First-principles data

| Formula | Symmetry | System | Method | Result | experimental value |
|---|---|---|---|---|---|
| AuAlGa | F-43m | 1 + 1 superlattice | DFT-PBEsol | Poisson's ratio (Voigt–Reuss–Hill average) 0.375; longitudinal wave speed cL in a polycrystal 3.998 km/s; transverse sound velocity vt of the polycrystalline aggregate 1.785 km/s; Debye characteristic temperature from elastic data 228.0 K | - |
| B1 PbSe | - | - | DFT-PBE | Poisson's ratio (Voigt–Reuss–Hill average) 0.256; longitudinal wave speed cL in a polycrystal 3.248 km/s; transverse sound velocity vt of the polycrystalline aggregate 1.861 km/s; Debye characteristic temperature from elastic data 198.2 K | Poisson's ratio 0.29 (300 K, ultrasonic pulse-echo), longitudinal speed of sound 3200 m/s (300 K, ultrasonic pulse-echo), transverse speed of sound 1760 m/s (NaCl type), Debye temperature 138 K (200 K, calorimetric) |
| GaAs | - | at 3 GPa | DFT-PBEsol | Poisson's ratio (Voigt–Reuss–Hill average) 0.273; longitudinal wave speed cL in a polycrystal 5.084 km/s; transverse sound velocity vt of the polycrystalline aggregate 2.841 km/s; Debye characteristic temperature from elastic data 336.9 K | GaAs (F-43m) at ambient pressure: Poisson's ratio 0.244 (isotropic average of measured elastic constants), longitudinal speed of sound 5.24 km/s, transverse speed of sound 3.35 km/s (300 K), Debye temperature 344 K (0 K) |
| NaCl-type RbBr | - | - | DFT-PBEsol | Poisson's ratio (Voigt–Reuss–Hill average) 0.287; longitudinal wave speed cL in a polycrystal 2.608 km/s; transverse sound velocity vt of the polycrystalline aggregate 1.426 km/s; Debye characteristic temperature from elastic data 138.3 K | Poisson's ratio 0.301 (rock salt, single crystal, 300 K, Hill average of measured single-crystal constants, ultrasonic pulse), longitudinal speed of sound 2.587 km/s (NaCl structure, polycrystal, derived from elastic constants and density, VRH average), transverse speed of sound 1.403 km/s (isotropic speed), Debye temperature 128.5 K (NaCl structure, from elastic constants) |
| vacancy-ordered double perovskite Cs2WCl6 | Fm-3m | - | DFT-PBEsol | Poisson's ratio (Voigt–Reuss–Hill average) 0.280; longitudinal wave speed cL in a polycrystal 2.219 km/s; transverse sound velocity vt of the polycrystalline aggregate 1.226 km/s; Debye characteristic temperature from elastic data 132.4 K | - |
| rock-salt CaTe | Fm-3m | - | DFT-PBEsol | Poisson's ratio (Voigt–Reuss–Hill average) 0.240; longitudinal wave speed cL in a polycrystal 4.093 km/s; transverse sound velocity vt of the polycrystalline aggregate 2.394 km/s; Debye characteristic temperature from elastic data 251.3 K | - |
| vacancy-ordered double perovskite Rb2SnCl6 | Fm-3m | - | DFT-PBEsol | Poisson's ratio (Voigt–Reuss–Hill average) 0.272; longitudinal wave speed cL in a polycrystal 2.628 km/s; transverse sound velocity vt of the polycrystalline aggregate 1.471 km/s; Debye characteristic temperature from elastic data 159.5 K | - |
| cubic AlN | F-43m | - | DFT-PBEsol | Poisson's ratio (Voigt–Reuss–Hill average) 0.251; empirically predicted hardness HV 18.15 GPa; longitudinal wave speed cL in a polycrystal 10.54 km/s; transverse sound velocity vt of the polycrystalline aggregate 6.083 km/s; Debye characteristic temperature from elastic data 918.9 K | AlN (P63mc): Poisson's ratio 0.24 (ceramic, 298 K, hot-pressed), longitudinal speed of sound 10500 m/s (ceramic), transverse speed of sound 6.396 km/s (single crystal, average of measured single-crystal elastic constants); AlN (wurtzite, P63mc): Vickers hardness 12 GPa (ceramic, 298 K), Debye temperature 1150 K |
| Ta3InC | Pm-3m | - | DFT (LDA) | Poisson's ratio (Voigt–Reuss–Hill average) 0.455; longitudinal wave speed cL in a polycrystal 4.198 km/s; transverse sound velocity vt of the polycrystalline aggregate 1.208 km/s; Debye characteristic temperature from elastic data 164.2 K | - |
| Si | - | at 8 GPa | DFT-PBEsol | Poisson's ratio (Voigt–Reuss–Hill average) 0.287; longitudinal wave speed cL in a polycrystal 9.145 km/s; transverse sound velocity vt of the polycrystalline aggregate 4.996 km/s; Debye characteristic temperature from elastic data 625.8 K | Si (Fd-3m) at ambient pressure: Poisson's ratio 0.22 (polycrystal, polysilicon), longitudinal speed of sound 9.04 km/s, transverse speed of sound 5.5 km/s; Si (cubic, Fd-3m) at ambient pressure: Debye temperature 645 K (single crystal) |
| perovskite KMgH3 | - | - | DFT-PBEsol | Poisson's ratio (Voigt–Reuss–Hill average) 0.151; longitudinal wave speed cL in a polycrystal 6.838 km/s; transverse sound velocity vt of the polycrystalline aggregate 4.384 km/s; Debye characteristic temperature from elastic data 616.8 K | - |
| TiAu2Al | Fm-3m | - | DFT-PBEsol | Poisson's ratio (Voigt–Reuss–Hill average) 0.410 | - |
| PbF2 | Fm-3m | - | DFT-PBEsol | Poisson's ratio (Voigt–Reuss–Hill average) 0.359; longitudinal wave speed cL in a polycrystal 3.710 km/s; transverse sound velocity vt of the polycrystalline aggregate 1.741 km/s; Debye characteristic temperature from elastic data 226.7 K | Poisson's ratio 0.33 (β), longitudinal speed of sound 3.431 km/s (fluorite, 300 K, Hill average of single-crystal elastic constants, ultrasonic pulse), transverse speed of sound 1.7 km/s (fluorite, 298 K, Hill average of single-crystal elastic constants, resonance), Debye temperature 221.2 K (fluorite, single crystal, 300 K, from elastic constants, from Hill average velocities, ultrasonic pulse) |
| MgO | - | +3% shear strain between [001] and [110] | DFT-PBEsol | Poisson's ratio (Voigt–Reuss–Hill average) 0.187; longitudinal wave speed cL in a polycrystal 9.520 km/s; transverse sound velocity vt of the polycrystalline aggregate 5.907 km/s; Debye characteristic temperature from elastic data 919.7 K | MgO (periclase, Fm-3m): transverse speed of sound 6.05 km/s (298 K, isotropic aggregate (VRH)); unstrained MgO (Fm-3m): longitudinal speed of sound 9.71 km/s (298 K), Debye temperature 946 K (limit as T approaches 0 K); unstrained MgO (rock salt, Fm-3m): Poisson's ratio 0.18 (293 K) |
| rock-salt NaI | - | - | DFT-PBE | Poisson's ratio (Voigt–Reuss–Hill average) 0.268; longitudinal wave speed cL in a polycrystal 2.712 km/s; transverse sound velocity vt of the polycrystalline aggregate 1.528 km/s; Debye characteristic temperature from elastic data 154.9 K | Poisson's ratio 0.28 (single crystal, 300 K, isotropic average of handbook single-crystal elastic constants), longitudinal speed of sound 2.731 km/s (NaCl structure, polycrystal, derived from elastic constants and density, VRH average), transverse speed of sound 1.518 km/s (NaCl structure, polycrystal, derived from elastic constants and density, VRH average), Debye temperature 165 K (calorimetric) |
| A15 V3Au | Pm-3n | - | DFT-PBEsol | Poisson's ratio (Voigt–Reuss–Hill average) 0.339; longitudinal wave speed cL in a polycrystal 5.466 km/s; transverse sound velocity vt of the polycrystalline aggregate 2.696 km/s; Debye characteristic temperature from elastic data 375.1 K | - |
| ZnTe | - | at 4.5 GPa | DFT-PBEsol | Poisson's ratio (Voigt–Reuss–Hill average) 0.346; longitudinal wave speed cL in a polycrystal 4.077 km/s; transverse sound velocity vt of the polycrystalline aggregate 1.980 km/s; Debye characteristic temperature from elastic data 223.8 K | ZnTe (F-43m) at ambient pressure: Poisson's ratio 0.3 (isotropic average of measured elastic constants), longitudinal speed of sound 3.8 km/s (298 K), Debye temperature 220 K |
| rock-salt BaSe | Fm-3m | - | DFT-PBEsol | Poisson's ratio (Voigt–Reuss–Hill average) 0.262; longitudinal wave speed cL in a polycrystal 3.720 km/s; transverse sound velocity vt of the polycrystalline aggregate 2.111 km/s; Debye characteristic temperature from elastic data 213.4 K | - |
| B1 TiC | - | - | PET-OMAD-S (machine-learned potential) | Poisson's ratio (Voigt–Reuss–Hill average) 0.261; longitudinal wave speed cL in a polycrystal 9.839 km/s; transverse sound velocity vt of the polycrystalline aggregate 5.593 km/s; Debye characteristic temperature from elastic data 862.4 K | Poisson's ratio 0.19 (bulk value), longitudinal speed of sound 10.12 km/s (ceramic, ultrasonic pulse-echo), transverse speed of sound 6.1 km/s (ceramic, 96% dense, pulse-echo ultrasonic), Debye temperature 940 K (from elastic constants) |
| c-BP | - | at 20 GPa | DFT-PBEsol | Poisson's ratio (Voigt–Reuss–Hill average) 0.195; longitudinal wave speed cL in a polycrystal 12.11 km/s; transverse sound velocity vt of the polycrystalline aggregate 7.455 km/s; Debye characteristic temperature from elastic data 1120 K | BP (F-43m) at ambient pressure: Poisson's ratio 0.19, Debye temperature 985 K |
| fluorite CdF2 | Fm-3m | - | DFT-PBEsol | Poisson's ratio (Voigt–Reuss–Hill average) 0.368; longitudinal wave speed cL in a polycrystal 4.887 km/s; transverse sound velocity vt of the polycrystalline aggregate 2.232 km/s; Debye characteristic temperature from elastic data 317.8 K | Poisson's ratio 0.36 (fluorite, 295 K, Hill average of single-crystal constants, ultrasonic pulse), longitudinal speed of sound 4.838 km/s (fluorite, 295 K, Hill average of single-crystal constants, ultrasonic pulse), transverse speed of sound 2.26 km/s (fluorite, 295 K, Hill average of single-crystal constants, ultrasonic pulse), Debye temperature 322.7 K (fluorite, 295 K, from elastic constants, Hill average of single-crystal constants, ultrasonic pulse) |
| YGaN2 | P-4m2 | +0.75% biaxial strain in the (110) plane | DFT-PBEsol | Poisson's ratio (Voigt–Reuss–Hill average) 0.388; longitudinal wave speed cL in a polycrystal 5.789 km/s; transverse sound velocity vt of the polycrystalline aggregate 2.474 km/s; Debye characteristic temperature from elastic data 341.3 K | - |